DFT (r2SCAN) predicts that tetragonal MoRh<sub>2</sub>Si (space group P4/mmm, tetragonal) has a lattice constant a of 2.777 Å, a lattice constant c of 7.022 Å, a density of 10.11 g/cm³, a mean distance to the nearest neighbour of 2.529 Å and a mean distance from Rh to its 13 nearest neighbours of 2.705 Å.
DFT (r2SCAN) gives tetragonal CsNaMg<sub>2</sub>As<sub>2</sub> (space group P4mm, tetragonal) a lattice constant a of 4.478 Å, a lattice constant c of 8.732 Å, a density of 3.360 g/cm³, a mean distance to the nearest neighbour of 2.939 Å and a mean distance from As to its 4 nearest neighbours of 2.703 Å.
r2SCAN+D3(BJ) gives trigonal ZrSn<sub>2</sub>S<sub>4</sub>Se<sub>2</sub> (space group P3m1, trigonal) (+1.5% strain applied along the [11-20] axis) a lattice constant a of 3.715 Å, a lattice constant c of 17.94 Å, a density of 4.718 g/cm³, a mean distance to the nearest neighbour of 2.592 Å, a shortest distance from Se to its first shell of neighbours of 2.670 Å and a longest distance from Se to its first shell of neighbours of 2.700 Å.
DFT (r2SCAN) predicts that rhombohedral Sr<sub>2</sub>AuAs (space group R-3m, rhombohedral) has a lattice constant a of 4.631 Å, a lattice constant c of 21.02 Å, a density of 5.706 g/cm³ and a mean distance to the nearest neighbour of 3.147 Å.
hybrid DFT (HSE06) gives hexagonal lead telluride (space group P6<sub>3</sub>/mmc, hexagonal) (-1.6% strain applied along the [11-20] axis) a lattice constant a of 4.530 Å, a lattice constant c of 7.953 Å, a density of 7.952 g/cm³, a mean distance to the nearest neighbour of 3.272 Å, a shortest distance from Te to its first shell of neighbours of 3.272 Å and a longest distance from Te to its first shell of neighbours of 3.279 Å. Experiment gives unstrained PbTe (altaite, Fm-3m) a density of 8.16 g/cm³ (293 K).
hybrid DFT (HSE06) predicts that AlIn3N2PAs (space group P1) (-3% uniaxial strain along [001]) has a lattice constant a of 5.383 Å, a lattice constant b of 5.481 Å, a lattice constant c of 6.174 Å, a density of 5.634 g/cm³, a mean distance to the nearest neighbour of 2.132 Å and a shortest distance from In to its first shell of neighbours of 2.180 Å.
DFT (r2SCAN) predicts that Pb4S3Se (space group I4/mmm) has a lattice constant a of 6.030 Å, a lattice constant c of 12.05 Å, a density of 7.610 g/cm³ and a mean distance to the nearest neighbour of 2.987 Å.
DFT (r2SCAN) gives monoclinic Y<sub>10</sub>PN (space group P2/m, monoclinic) (biaxially strained by +3% in the (001) plane) a lattice constant a of 6.601 Å, a lattice constant b of 3.752 Å, a lattice constant c of 15.02 Å, a density of 4.218 g/cm³, a mean distance to the nearest neighbour of 3.057 Å and a shortest distance from Y to its first shell of neighbours of 2.456 Å.
DFT (r2SCAN) gives tetragonal Ru<sub>3</sub>CuAl<sub>4</sub> (space group P4/mmm, tetragonal) a lattice constant a of 4.192 Å, a lattice constant c of 5.994 Å, a density of 7.482 g/cm³ and a mean distance to the nearest neighbour of 2.562 Å.
hybrid DFT (HSE06) predicts that pseudowollastonite-type strontium metasilicate (biaxially strained by -0.8% in the (100) plane) has a lattice constant a of 12.43 Å, a lattice constant b of 7.111 Å, a lattice constant c of 10.81 Å, a density of 3.667 g/cm³, a mean distance to the nearest neighbour of 1.777 Å and a shortest distance from O to its first shell of neighbours of 1.587 Å. In experiments on SrSiO3 (C2/c), a = 12.305, b = 7.129, c = 10.861 Å (single crystal, single-crystal diffraction, on the paper's own axes). In experiments on unstrained SrSiO3 (monoclinic, C2/c), the density is 3.65 g/cm³.
DFT (r2SCAN) predicts that tetragonal BaSrTe<sub>2</sub> (space group P4/mmm, tetragonal) (-1% strain applied along the [001] axis) has a lattice constant a of 4.886 Å, a lattice constant c of 6.832 Å, a density of 4.888 g/cm³, a mean distance to the nearest neighbour of 3.416 Å, a shortest distance from Sr to its first shell of neighbours of 3.416 Å and a longest distance from Sr to its first shell of neighbours of 3.455 Å.
DFT (r2SCAN) gives antifluorite dimagnesium carbide a lattice constant a of 5.422 Å, a density of 2.526 g/cm³, a mean distance to the nearest neighbour of 2.348 Å and a mean distance from Mg to its 4 nearest neighbours of 2.348 Å. In experiments on Mg2C (Fm-3m), the density is 2.503 g/cm³ (cubic).
DFT (PBEsol) gives trigonal CoCu<sub>2</sub>In<sub>2</sub> (space group P3m1, trigonal) (P = 16 GPa) a lattice constant a of 3.989 Å, a lattice constant c of 5.166 Å, a density of 9.696 g/cm³, a mean distance to the nearest neighbour of 2.440 Å, a shortest distance from In to its first shell of neighbours of 2.476 Å and a longest distance from In to its first shell of neighbours of 2.949 Å.
DFT (r2SCAN) gives MgHg2STe2 (space group P3m1) a lattice constant a of 4.444 Å, a lattice constant c of 10.93 Å, a density of 6.332 g/cm³ and a mean distance to the nearest neighbour of 2.695 Å.
DFT (PBEsol) gives half-Heusler LuNiSb (space group F-43m) (at 4 GPa) a lattice constant a of 6.113 Å, a density of 10.33 g/cm³, a mean distance to the nearest neighbour of 2.647 Å, a shortest distance from Lu to its first shell of neighbours of 2.647 Å, a longest distance from Lu to its first shell of neighbours of 2.647 Å and a change in volume of -3.387 %. In experiments on LuNiSb (F-43m) at ambient pressure, a = 6.226 Å (295 K, powder X-ray diffraction).
DFT (r2SCAN) predicts that cubic HfNiBi (space group F-43m, cubic) has a lattice constant a of 6.214 Å, a density of 12.35 g/cm³, a mean distance to the nearest neighbour of 2.691 Å, a shortest distance from Ni to its first shell of neighbours of 2.691 Å and a longest distance from Ni to its first shell of neighbours of 2.691 Å.
DFT (r2SCAN) gives orthorhombic Ag<sub>2</sub>In (space group Cmcm, orthorhombic) (biaxially strained by -1.5% in the (001) plane) a lattice constant a of 8.874 Å, a lattice constant b of 5.160 Å, a lattice constant c of 4.889 Å, a density of 9.807 g/cm³, a mean distance to the nearest neighbour of 2.927 Å and a shortest distance from In to its first shell of neighbours of 2.927 Å.
DFT (r2SCAN) predicts that Cd7S2Se3Te2 (space group R3m) has a lattice constant a of 4.369 Å, a lattice constant c of 75.05 Å, a density of 5.394 g/cm³ and a mean distance to the nearest neighbour of 2.635 Å.
DFT (r2SCAN) gives trigonal BaSi2 (space group P-3m1) (-0.8% uniaxial strain along [11-20]) a lattice constant a of 4.057 Å, a lattice constant c of 5.385 Å, a density of 4.208 g/cm³, a mean distance to the nearest neighbour of 2.725 Å, a shortest distance from Ba to its first shell of neighbours of 3.312 Å and a longest distance from Ba to its first shell of neighbours of 3.315 Å. In the lab, BaSi2 (high-pressure form, EuGe2 type, P-3m1) shows a density of 4.26 g/cm³. In the lab, unstrained BaSi2 (P-3m1) shows a = 4.061, c = 5.293 Å (polycrystal, powder XRD).
DFT (r2SCAN) predicts that rhombohedral TiSi<sub>5</sub>C<sub>6</sub> (space group R3, rhombohedral) has a lattice constant a of 5.439 Å, a lattice constant c of 15.13 Å, a density of 3.345 g/cm³ and a mean distance to the nearest neighbour of 1.893 Å.
hybrid DFT (HSE06) predicts that cubic SrCaAuBi (space group F-43m, cubic) has a lattice constant a of 7.806 Å, a density of 7.451 g/cm³ and a mean distance to the nearest neighbour of 3.380 Å.
r2SCAN+rVV10 predicts that rhombohedral Bi<sub>4</sub>SeTe<sub>5</sub> (space group R-3m, rhombohedral) (-0.8% strain applied along the [1-100] axis) has a lattice constant a of 4.323 Å, a lattice constant c of 62.43 Å, a density of 7.617 g/cm³, a mean distance to the nearest neighbour of 3.071 Å, a shortest distance from Se to its first shell of neighbours of 3.096 Å and a longest distance from Se to its first shell of neighbours of 3.102 Å.
DFT (r2SCAN) gives MgZn4Se5 (space group I-4m2) (-1.5% biaxial strain in the (001) plane) a lattice constant a of 3.981 Å, a lattice constant c of 29.18 Å, a density of 4.889 g/cm³, a mean distance to the nearest neighbour of 2.459 Å, a shortest distance from Mg to its first shell of neighbours of 2.544 Å and a longest distance from Mg to its first shell of neighbours of 2.544 Å.
DFT (r2SCAN) predicts that orthorhombic RbCa<sub>2</sub>Cl<sub>5</sub> (space group Immm, orthorhombic) (P = 1.5 GPa) has a lattice constant a of 4.143 Å, a lattice constant b of 6.931 Å, a lattice constant c of 14.43 Å, a density of 2.747 g/cm³, a mean distance to the nearest neighbour of 2.826 Å and a shortest distance from Rb to its first shell of neighbours of 3.466 Å.
DFT (r2SCAN) gives orthorhombic perovskite yttrium indium oxide (biaxially strained by -0.8% in the (010) plane) a lattice constant a of 5.761 Å, a lattice constant b of 8.211 Å, a lattice constant c of 5.440 Å, a density of 6.497 g/cm³, a mean distance to the nearest neighbour of 2.160 Å and a shortest distance from In to its first shell of neighbours of 2.121 Å.
hybrid DFT (HSE06) gives ScAlTa2O8 (space group Imm2) a lattice constant a of 6.584 Å, a lattice constant b of 6.618 Å, a lattice constant c of 6.101 Å, a density of 7.020 g/cm³ and a mean distance to the nearest neighbour of 1.949 Å.
DFT (r2SCAN) predicts that tetragonal BaAu<sub>2</sub>GaGe (space group I-4m2, tetragonal) (biaxially strained by -1.5% in the (110) plane) has a lattice constant a of 4.640 Å, a lattice constant c of 10.68 Å, a density of 9.736 g/cm³, a mean distance to the nearest neighbour of 2.805 Å, a shortest distance from Ge to its first shell of neighbours of 2.624 Å and a longest distance from Ge to its first shell of neighbours of 2.624 Å.
DFT (r2SCAN) gives Mg2CdZnO4 (space group P-4m2) (at 4 GPa) a lattice constant a of 3.276 Å, a lattice constant c of 9.298 Å, a density of 4.832 g/cm³, a mean distance to the nearest neighbour of 1.982 Å, a shortest distance from Mg to its first shell of neighbours of 1.951 Å and a longest distance from Mg to its first shell of neighbours of 1.951 Å.
DFT (r2SCAN) gives monoclinic CdIn<sub>2</sub>GeSbAs<sub>3</sub> (space group Cm, monoclinic) (+0.75% strain applied along the [010] axis) a lattice constant a of 8.711 Å, a lattice constant b of 8.782 Å, a lattice constant c of 7.348 Å, a density of 5.542 g/cm³, a mean distance to the nearest neighbour of 2.551 Å and a shortest distance from Sb to its first shell of neighbours of 2.629 Å.
r2SCAN+D3(BJ) predicts that Sn7GeAs8Se8 (space group P2) (at 2 GPa) has a lattice constant a of 5.328 Å, a lattice constant b of 11.31 Å, a lattice constant c of 10.67 Å, a density of 5.513 g/cm³, a mean distance to the nearest neighbour of 2.480 Å and a shortest distance from As to its first shell of neighbours of 2.442 Å.
DFT (r2SCAN) gives cubic NaAg<sub>3</sub>ZrSe<sub>4</sub> (space group P-43m, cubic) a lattice constant a of 6.315 Å, a density of 4.971 g/cm³, a mean distance to the nearest neighbour of 2.639 Å, a shortest distance from Se to its first shell of neighbours of 2.559 Å and a longest distance from Se to its first shell of neighbours of 2.909 Å.
DFT (r2SCAN) predicts that anticotunnite lithium oxide has a lattice constant a of 5.055 Å, a lattice constant b of 3.090 Å, a lattice constant c of 5.813 Å, a density of 2.186 g/cm³, a mean distance to the nearest neighbour of 1.939 Å and a shortest distance from O to its first shell of neighbours of 1.938 Å. Experiment gives Li2O (CaF2 type, Fm-3m) a density of 2.013 g/cm³.